Calculations on monoclinic ordered Hf0.5Ti0.5MoC2 in C2/m, No. 12 with PET-MAD-S 1.6 (machine-learned potential) yield an atomic volume of 10.8 Å3/atom. With MACE-MPA-0 (machine-learned potential), we obtain for orthorhombic ordered Hf0.5Ti0.5Ge in Pmma, No. 51 (biaxially strained by -1.5% in the (001) plane) (remark: doubtful) an atomic volume of 17.3 Å3/atom. With TPSS, we obtain for body-centered cubic K an atomic volume of 76.8 Å3/atom. In the lab, it shows a volume of 71.77 Å³/atom (66 K, diffraction). Calculations on rhombohedral ordered Sc0.6In0.2Al0.2N in R3m, No. 160 (biaxially strained by +3% in the (0001) plane) with PET-OMat-S+D3(BJ) (machine-learned potential) yield an atomic volume of 11.4 Å3/atom.